Computed values

compound	symmetry	case	theory	result	expt.
rock-salt strontium selenide	-	(001) plane strained biaxially by -2.4%	PBEsol	density 4.838 g/cm³; mean distance to the nearest neighbour 3.026 Å; shortest distance from Se to its first shell of neighbours 3.026 Å; longest distance from Se to its first shell of neighbours 3.122 Å; strain normal to the (001) plane 0.677 %	unstrained SrSe (Fm-3m): density 4.54 g/cm³
Hf2MoC2N	I4mm, No. 107	-	PBEsol	density 12.10 g/cm³; mean distance to the nearest neighbour 2.215 Å; lattice constant a 3.151 Å; lattice constant c 13.58 Å; mean distance from the Mo site to its 6 nearest neighbours 2.242 Å	-
WB2	R-3m	-	PBEsol	density 12.56 g/cm³; mean distance to the nearest neighbour 1.931 Å; lattice constant a 2.999 Å; lattice constant c 20.92 Å; mean distance from the W site to its 10 nearest neighbours 2.335 Å	WB2 (phase not stated): density 13 g/cm³
yttrium platinum bismuthide	F-43m, No. 216	-	PBEsol	density 11.14 g/cm³; mean distance to the nearest neighbour 2.879 Å; lattice constant a 6.649 Å; mean distance from the Pt site to its 8 nearest neighbours 2.879 Å	a = 6.65 Å (half-Heusler, powder X-ray diffraction)
boron subarsenide	R-3m, No. 166	-	PBEsol	density 3.608 g/cm³; mean distance to the nearest neighbour 1.782 Å; lattice constant a 6.133 Å; lattice constant c 11.85 Å; mean distance from the As site to its 3 nearest neighbours 1.998 Å	density 3.59 g/cm³ (boron carbide type, rhombohedral, 300 K, pycnometric), a = 6.135, c = 11.894 Å (rhombohedral, alpha-boron related, hexagonal setting, powder X-ray diffraction)
LiMgAgSn	F-43m, No. 216	-	PBEsol	density 5.842 g/cm³; mean distance to the nearest neighbour 2.876 Å; lattice constant a 6.643 Å; mean distance from the Ag site to its 8 nearest neighbours 2.876 Å	-
L12 scandium trialuminide	-	-	PBEsol	density 3.094 g/cm³; mean distance to the nearest neighbour 2.880 Å; lattice constant a 4.073 Å; mean distance from the Sc site to its 12 nearest neighbours 2.880 Å	density 3.032 g/cm³ (X-ray density), a = 4.103 Å (L12 ordered cubic, 300 K)
face-centered cubic rhenium	-	-	PBEsol	density 21.18 g/cm³; mean distance to the nearest neighbour 2.743 Å; lattice constant a 3.880 Å; mean distance from the Re site to its 12 nearest neighbours 2.743 Å	Re (hexagonal close-packed, P63/mmc): density 21.04 g/cm³
sphalerite (zinc sulphide)	-	(001) plane strained biaxially by +3%	PBEsol	density 4.119 g/cm³; mean distance to the nearest neighbour 2.339 Å; shortest distance from S to its first shell of neighbours 2.339 Å; longest distance from S to its first shell of neighbours 2.339 Å; strain normal to the (001) plane -3.745 %	unstrained ZnS (zinc blende, F-43m): density 4.1 g/cm³ (average for mineral)
BaAl2Si2	I4/mmm, No. 139	-	PBEsol	density 3.865 g/cm³; mean distance to the nearest neighbour 2.719 Å; lattice constant a 4.245 Å; lattice constant c 11.80 Å; mean distance from the Al site to its 4 nearest neighbours 2.558 Å	-
rutile tin dioxide	P42/mnm, No. 136	initial symmetry Pnnm	PBEsol	density 6.830 g/cm³; mean distance to the nearest neighbour 2.067 Å; lattice constant a 4.773 Å; lattice constant c 3.217 Å; shortest distance from Sn to another atom 2.067 Å	density 7 g/cm³ (288 to 298 K), a = 4.737, c = 3.185 Å (tetragonal)
C15 HfMo2	-	-	PBEsol	density 11.69 g/cm³; mean distance to the nearest neighbour 2.802 Å; lattice constant a 7.495 Å; mean distance from the Mo site to its 6 nearest neighbours 2.650 Å	a = 7.555 Å (η, MgCu2 type); HfMo2 (phase not stated): density 11.5 g/cm³ (approximate)
rock-salt HfN	Fm-3m	+1% uniaxial strain along [001]	PBEsol	density 13.92 g/cm³; mean distance to the nearest neighbour 2.247 Å; shortest distance from N to its first shell of neighbours 2.247 Å; longest distance from N to its first shell of neighbours 2.273 Å; mean transverse strain -0.151 %	unstrained HfN (fcc, Fm-3m): density 13.84 g/cm³ (theoretical density)
NaScS2	R-3m, No. 166	-	PBEsol	density 2.789 g/cm³; mean distance to the nearest neighbour 2.642 Å; lattice constant a 3.723 Å; lattice constant c 19.65 Å; mean distance from the Sc site to its 6 nearest neighbours 2.576 Å	a = 3.751, c = 19.744 Å (α-NaFeO2 type)
Na2IF	P4/mmm, No. 123	-	PBEsol	density 3.150 g/cm³; mean distance to the nearest neighbour 2.899 Å; mean distance from I to its 6 nearest neighbours 2.935 Å; mean distance from F to its 6 nearest neighbours 2.935 Å	-
HfNbSi2	R-3m, No. 166	-	PBEsol	density 7.772 g/cm³; mean distance to the nearest neighbour 2.579 Å; lattice constant a 3.640 Å; lattice constant c 18.30 Å; mean distance from the Si site to its 6 nearest neighbours 2.597 Å	-